First-principles data

According to DFT (LDA), hexagonal Li$_{8}$GeO$_{6}$ [P6$_{3}$cm] has a lattice parameter a of 5.386 angstrom, a lattice constant c of 10.51 angstrom, a D$_{calc}$ of 2.821 g/cm3 and an average nearest-neighbor distance ⟨d$_{NN}$⟩ of 1.852 angstrom. As measured, it has a = 5.501, c = 10.722 Å (diffraction).